Simulation summary

## rock-salt VN
optB88-vdW results
volume: 8.7 Å³/atom
expt.: volume = 8.77 Å³/atom (diffraction)

## orthorhombic Rb2CuVS4 (Fddd)
HSE06+D3 results
theoretical band gap: 2.37 eV

## monoclinic CeWO4Cl (Pc)
r²SCAN+U results
formation energy: -2.82 eV/atom

## tetragonal USi2
vdW-DF3-opt2 results
formation energy: -0.30 eV/atom
expt.: formation enthalpy = -131 kJ/mol (direct-reaction calorimetry)

## trigonal BaCu2GeS4 (P3121), geometry optimized with r2SCAN
HISS results
theoretical band gap: 2.86 eV
expt.: band gap = 2.47 eV (powder)

## NdFeO3 (Pnma)
vdW-DF-cx results
lattice constant a: 5.619 Å
lattice constant b: 7.715 Å
lattice constant c: 5.407 Å
expt.: a = 5.59, b = 7.76, c = 5.45 Å (orthorhombic perovskite, 300 K, Pnma setting, neutron powder diffraction, on the paper's own axes)

## monoclinic Ba6BiB3S12 (P21/c), using the r2SCAN-rVV10 relaxed structure
LC-ωPBE results
theoretical band gap: 8.23 eV

## cubic La2O3 (Ia-3)
DFT-PBEsol results
lattice constant a: 11.275 Å
expt.: a = 11.3 Å (body-centred cubic)

## orthorhombic CaPtO3 (Cmcm)
DFT-HSE06 results
formation energy: -1.62 eV/atom

## livingstonite HgSb4S8
BEEF-vdW results
formation energy: -0.23 eV/atom

## hexagonal Cr2GaC (P63/mmc)
optB88-vdW results
volume: 11.2 Å³/atom

## cubic Co2TiGa (Fm-3m)
vdW-DF2 results
formation energy: -0.40 eV/atom
expt.: formation enthalpy = -216.8 kJ/mol, or -0.5617 eV/atom (powder, 298 K, high-temperature direct synthesis calorimetry)

## orthorhombic Ba4Ru3O10 (Cmce)
r²SCAN+D4 results
spin moment of Ru: 1.07 μB
expt.: ordered moment = 1 μB (for Ru, neutron powder diffraction)

## orthorhombic BiPS4 (Ibca)
RPBE results
remark: it relaxed far from the starting structure
lattice constant a: 11.841 Å
lattice constant b: 11.394 Å
lattice constant c: 22.224 Å
expt.: a = 10.601, b = 11.112, c = 19.661 Å (diffraction, on the paper's own axes)

## monoclinic Bi2MoO6 (P21/c)
r²SCAN+D3 results
remark: D3 may have made this false
electronic permittivity: 5.18

## monoclinic K2AgIn3Se6 (C2/c)
revTPSS results
lattice constant a: 11.771 Å
lattice constant b: 11.765 Å
lattice constant c: 21.549 Å
cell angle β: 98.13 degrees